When Ba3CIr in #63 is calculated with r2SCAN+rVV10, the largest atom-resolved magnetic moment is 0.09 Bohr magnetons, the magnetisation μ_0M is 0.06 T, the Fermi-level spin polarization magnitude is 2 % and the ferromagnetic stabilization energy relative to the lowest competing magnetic order is 145 meV per magnetic atom. When BaFe2PrSi6 in #99 is calculated with r2SCAN (remark: 4f moments left out; the magnetic order is undecided), the largest atom-resolved magnetic moment is 2.00 Bohr magnetons, the magnetisation μ_0M is 0.16 T, the Fermi-level spin polarization magnitude is 16 % and the ferromagnetic stabilization energy relative to the lowest competing magnetic order is 1 meV per magnetic atom. When CrHLiN in #123 is calculated with r2SCAN, the largest atom-resolved magnetic moment is 2.22 Bohr magnetons, the magnetisation μ_0M is 0.00 T, the Fermi-level spin polarization magnitude is 0.0 % and the ferromagnetic stabilization energy relative to the lowest competing magnetic order is -121 meV per magnetic atom. When CsCl-type NpAs in Pm-3m is calculated with r2SCAN, the largest atom-resolved magnetic moment is 3.76 Bohr magnetons, the magnetisation μ_0M is 1.01 T, the Fermi-level spin polarization magnitude is 96 % and the ferromagnetic stabilization energy relative to the lowest competing magnetic order is 122 meV per magnetic atom. Experimentally, NpAs (NaCl type, Fm-3m) has an ordered moment of 2.5 μB (for Np). We ran r2SCAN+U on cubic perovskite BaFeO3 and found that its largest atom-resolved magnetic moment is 3.60 Bohr magnetons, its magnetisation μ_0M is 0.75 T, its Fermi-level spin polarization magnitude is 62 % and its ferromagnetic stabilization energy relative to the lowest competing magnetic order is 30 meV per magnetic atom. In the lab, it shows a saturation moment per atom of 0.7 μB (cubic perovskite, powder, in a saturating field, magnetisation). We ran r2SCAN on AgCa3Ni8 in #166 (remark: the magnetic order is undecided) and found that its largest atom-resolved magnetic moment is 0.53 Bohr magnetons, its magnetisation μ_0M is 0.19 T, its Fermi-level spin polarization magnitude is 47 % and its ferromagnetic stabilization energy relative to the lowest competing magnetic order is 1 meV per magnetic atom. When Fe15Ge13 in #166 is calculated with r2SCAN (remark: the magnetic order is undecided), the largest atom-resolved magnetic moment is 2.40 Bohr magnetons, the magnetisation μ_0M is 0.20 T, the Fermi-level spin polarization magnitude is 8 % and the ferromagnetic stabilization energy relative to the lowest competing magnetic order is -15 meV per magnetic atom. When CoO6Ra3Sc in #41 is calculated with r2SCAN, the largest atom-resolved magnetic moment is 2.57 Bohr magnetons, the magnetisation μ_0M is 0.00 T and the ferromagnetic stabilization energy relative to the lowest competing magnetic order is -117.6 meV per magnetic atom. We ran r2SCAN+U on Mn2O6Sb in #8 and found that its largest atom-resolved magnetic moment is 3.39 Bohr magnetons, its magnetisation μ_0M is 0.80 T and its ferromagnetic stabilization energy relative to the lowest competing magnetic order is 1.5 meV per magnetic atom. When Gd3Sc3Pd2Pt in P-62m is calculated with r2SCAN, the largest atom-resolved magnetic moment is 7.20 Bohr magnetons, the magnetisation μ_0M is 1.35 T, the Fermi-level spin polarization magnitude is 35 % and the ferromagnetic stabilization energy relative to the lowest competing magnetic order is 24 meV per magnetic atom. We ran r2SCAN+U on MnO6SbSr2 in #87 and found that its largest atom-resolved magnetic moment is 3.34 Bohr magnetons, its magnetisation μ_0M is 0.37 T and its ferromagnetic stabilization energy relative to the lowest competing magnetic order is 8 meV per magnetic atom. When iron diantimonide in #58 is calculated with r2SCAN, the largest atom-resolved magnetic moment is 2.03 Bohr magnetons, the magnetisation μ_0M is 0.00 T and the Fermi-level spin polarization magnitude is 0.0 %. When GeMnTh in #129 is calculated with PBE, the largest atom-resolved magnetic moment is 2.75 Bohr magnetons, the magnetisation μ_0M is 0.00 T, the Fermi-level spin polarization magnitude is 0.0 % and the ferromagnetic stabilization energy relative to the lowest competing magnetic order is -48 meV per magnetic atom. When SiUZr in #129 is calculated with r2SCAN, the largest atom-resolved magnetic moment is 0.68 Bohr magnetons, the magnetisation μ_0M is 0.15 T, the Fermi-level spin polarization magnitude is 5 % and the ferromagnetic stabilization energy relative to the lowest competing magnetic order is 7.9 meV per magnetic atom. We ran r2SCAN on CrSi4V in #181 and found that its largest atom-resolved magnetic moment is 0.80 Bohr magnetons, its magnetisation μ_0M is 0.16 T, its Fermi-level spin polarization magnitude is 93 % and its ferromagnetic stabilization energy relative to the lowest competing magnetic order is 22 meV per magnetic atom. When Au2Zr in #139 is calculated with r2SCAN (remark: the magnetic order is undecided), the largest atom-resolved magnetic moment is 0.22 Bohr magnetons, the magnetisation μ_0M is 0.00 T, the Fermi-level spin polarization magnitude is 0.0 % and the ferromagnetic stabilization energy relative to the lowest competing magnetic order is -1 meV per magnetic atom. We ran r2SCAN on MnAu4 in I4/m and found that its largest atom-resolved magnetic moment is 4.29 Bohr magnetons, its magnetisation μ_0M is 0.60 T and its Fermi-level spin polarization magnitude is 5 %. When it is measured, the ordered moment is 4.15 μB (for Mn, ordered alloy) and the net moment is 0.82 μB/atom (at 4 K, by SQUID magnetometry, on a polycrystal). We ran r2SCAN on Hf2MnInPb2 in P4/mmm (remark: the magnetic order is undecided) and found that its largest atom-resolved magnetic moment is 3.46 Bohr magnetons, its magnetisation μ_0M is 0.00 T, its Fermi-level spin polarization magnitude is 0.0 % and its ferromagnetic stabilization energy relative to the lowest competing magnetic order is -2.7 meV per magnetic atom. We ran r2SCAN on UIrGa in P-62m and found that its largest atom-resolved magnetic moment is 1.91 Bohr magnetons, its magnetisation μ_0M is 0.00 T, its Fermi-level spin polarization magnitude is 0.0 % and its ferromagnetic stabilization energy relative to the lowest competing magnetic order is -15 meV per magnetic atom. As measured, it has a saturation moment per atom of 0.333 μB (Fe2P type, polycrystal, 4.2 K, spontaneous moment). We ran r2SCAN on Fe2La3SeSi2 in #139 and found that its largest atom-resolved magnetic moment is 2.45 Bohr magnetons, its magnetisation μ_0M is 0.00 T, its Fermi-level spin polarization magnitude is 0.0 % and its ferromagnetic stabilization energy relative to the lowest competing magnetic order is -131 meV per magnetic atom. We ran r2SCAN on ScZrV2Si2 in P4mm (remark: the magnetic order is undecided) and found that its largest atom-resolved magnetic moment is 0.65 Bohr magnetons, its magnetisation μ_0M is 0.00 T, its Fermi-level spin polarization magnitude is 0.0 % and its ferromagnetic stabilization energy relative to the lowest competing magnetic order is -4 meV per magnetic atom. When Ba3Gd2O9Y2 in #146 is calculated with r2SCAN, the largest atom-resolved magnetic moment is 6.83 Bohr magnetons, the magnetisation μ_0M is 0.00 T and the ferromagnetic stabilization energy relative to the lowest competing magnetic order is -4 meV per magnetic atom. When Gd2HPt6 in #160 is calculated with r2SCAN, the largest atom-resolved magnetic moment is 7.01 Bohr magnetons and the magnetisation μ_0M is 1.13 T. We ran r2SCAN on Ag2O7SbTe in #74 and found that its largest atom-resolved magnetic moment is 0.52 Bohr magnetons, its magnetisation μ_0M is 0.10 T, its Fermi-level spin polarization magnitude is 75 % and its ferromagnetic stabilization energy relative to the lowest competing magnetic order is 28 meV per magnetic atom.